compound, space group, case, expt., theory, remark, result
LaB4C2, #123, "point defect V_B^0, 28-atom simulation cell, with respect to the elemental phases", -, DFT-PBEsol, doubtful: it includes the strain energy of another functional's geometry, E_f -0.78 eV
Cu3AgO2, R-3m, -, -, DFT-PBEsol, -, bulk modulus 88 GPa
orthorhombic PdS2, -, "2D form, 1 ML", -, rev-vdW-DF2, -, electron affinity χ 4.60 eV
ordered Mg2Si0.5Ge0.5, #123, -, -, DFT-PBE, -, cell volume per atom 21.7 Å3/atom
ordered FeS0.5Se0.5, #99, "2D form, 1 ML", -, rev-vdW-DF2, -, E_f -0.38 eV per atom
NbSe2, #194, "2D form, 4-layer-thick film", -, DFT (r2SCAN), doubtful, work function 5.72 eV
Ga3Se2S, -, sheet, -, SCAN, -, computed energy band gap 2.38 eV
stishovite (SiO2), #136, -, "optical gap 8.75 eV (single crystal, 290 K, optical absorption threshold)", WC, -, computed largest gap near EF 5.250 eV; computed energy gap between occupied and unoccupied states 5.250 eV
ordered In0.25Ga0.25Al0.5Sb, #8, "(010) slab, 8.8 Å thin film", -, revPBE+D3, -, computed minimum direct energy gap 1.127 eV
ordered MgSe0.75Te0.25, #8, "point defect V_Mg^0 (site 2 of 4), 32-atom simulation cell, with respect to the elemental phases", -, DFT-PBEsol, -, E_f 3.83 eV
4H-ZnS, -, -, band gap 3.85 eV (4H), DFT-PBEsol, -, computed largest gap near EF 2.111 eV; computed energy gap between occupied and unoccupied states 2.111 eV
PbSO3, #62, "(001) slab, 10.2 Å thin film", -, SevenNet-l3i5 (machine-learned potential), -, E_surf 0.20 J m-2
RuB2, Pmmn, "neutral B vacancy, 24-atom cell, B-rich", -, PET-MAD-S 1.6 (machine-learned potential), -, E_f 1.58 eV
Zr5Al2C3, #12, -, -, DFT (r2SCAN), -, DOS within ~0.4 eV of EF 0.302 states/eV per atom
ordered Si0.5Ge0.5, #15, "point defect V_Ge^0, Ge-rich environment, 32 atoms per supercell", -, MACE-MPA-0 (machine-learned potential), -, E_f 1.50 eV
ordered In0.75Ga0.25P0.25As0.75, #25, -, -, DFT-PBEsol, -, cell volume per atom 26.1 Å3/atom
ZrPtSe3Te, #156, "point defect Se_Pt^0, simulation box of 24 atoms", -, LAK, "doubtful: the average over energy may be far from the value at the Fermi level itself, and can even change the other way", DOS within ~0.4 eV of EF 0.210 states/eV per atom
beta-GaS, #194, "2D form, 3-layer-thick film", -, HSE06@PBE, -, electron affinity χ 3.73 eV
GeSi5C5Sn, R3, -, -, PBE+D3, -, computed largest gap near EF 1.649 eV; computed energy gap between occupied and unoccupied states 1.649 eV
ordered Ge0.5Si2.5N4, #6, "point defect V_Si^0 (site 3 of 5), 28-atom simulation cell, with respect to the elemental phases", -, DFT-PBE, -, E_f 11.30 eV
Au, -, "(111) slab, ~9 Å thick, outermost Au replaced by Mo", -, DFT-PBE, -, net spin moment 0.06 μ_B/atom
MgHgSe2, R3m, "(11-20) surface, 10.7 Å film", -, HSE06@PBE, -, electron affinity χ 4.30 eV
YNbO4, P2/c, "Zr substituting for Y, 1 in 4", undoped YNbO4 (C2/c): optical gap 4.3 eV (luminescence excitation spectrum), TPSS, -, computed largest gap near EF 3.182 eV; computed energy gap between occupied and unoccupied states 0.140 eV
ordered Hf0.25Zr0.75S2, #1, "point defect V_Zr^0 (site 1 of 3), 24-atom simulation cell, with respect to the elemental phases", -, DFT (r2SCAN), doubtful: it includes the strain energy of another functional's geometry, E_f 8.17 eV